DFT results

Formula  Space group  System  Method  Remark  Theoretical band gap [eV]  lab value
Ti3TaW2C6  P63mc  -  r2SCAN  -  0.00  -
Sn(SO₄)F₂  P2₁/c  -  HSE06  -  4.62  -
Tl₂Mg₃Te₄  P3̄m1  -  HSE06  -  0.00  -
KZn2H5  Pnma  -  DD-r2SCANH with spin-orbit coupling  -  6.19  -
Zn₈Se₇S  F4̄3m  -  HSE06  -  2.47  -
Nd₃AsSe₃  P2₁3  -  r2SCAN+rVV10  4f levels left out  1.17  -
Sr4Bi2O  I4/mmm  -  HSE06 with spin-orbit coupling  -  1.27  -
Ti₂TaP₆TeO₂₄  R3  -  r2SCANh  -  3.11  -
Ti₁₅Sn₄WO₄₀  P1  start: r²SCAN  GW (G₀W₀@r2SCAN)  -  1.16  -
Al7As5Se3  Pmc21  -  r2SCAN+rVV10  -  2.40  -
CuTaF₆  R3̄  -  HSE06  -  2.79  -
Zr₂B₃  Cmcm  -  r2SCAN  -  0.00  -
Ba2O(O2)  Pbcn  -  r2SCAN  -  3.07  -
Sm₃SbO₇  Cmcm  -  HSE06  4f levels left out  4.56  -
ReO2(AsO4)  P-1  -  HSE06  -  4.28  -
La2IrTa3O12  P-1  -  r2SCANh  -  3.62  -
dithallium sulfide  P31m  -  r2SCAN  -  1.10  Tl2S (R-3): band gap = 1.0 eV (approximate)
AgBiO₂  R3̄m  -  HSE06 with spin-orbit coupling  -  1.45  -
dolomite-type SrSn(BO₃)₂  -  -  HSE06  -  5.85  -
B₃ON₂F  Pnma  -  DD-r2SCANH  -  8.31  -
Cu₂GaAlTe₄  Pmn2₁  -  HSE06  -  1.25  Cu2GaAlTe4 (alloy, I-42d): band gap = 1.45 eV (nanostructure)
Tl₃Sc₅O₁₂  P1  -  r2SCAN  -  1.95  -
Ba₃PON₃  P2₁3  -  HSE06  -  3.50  -
Cs₆As₂Se₇  P1̄  -  HSE06+D3  -  1.77  -
Mg15BeGe16Sb31P  P1  -  HSEsol  -  0.89  -
Y2SiO5  P21/c  -  HSE06  -  6.54  Y2SiO5 (C2/c): optical gap = 6.69 eV (8 K)
chalcopyrite cadmium tin diarsenide  I4̄2d  -  HSE06  -  0.27  band gap = 0.22 eV (polycrystal, 98% dense, thermal activation of high-temperature resistivity)
ZnB6N6  P31m  -  HSE06  -  2.98  -
Mg₁₅RuS₁₆  Im3̄m  -  HSE06  -  2.93  -
Bi₂Se₂S  Pnma  -  DD-r2SCANH with spin-orbit coupling  -  1.08  -
Sr2Sc2O5  Ima2  -  HSE06  -  4.71  -
Y₂BeC₂  I4/mmm  -  HSE06  -  0.00  -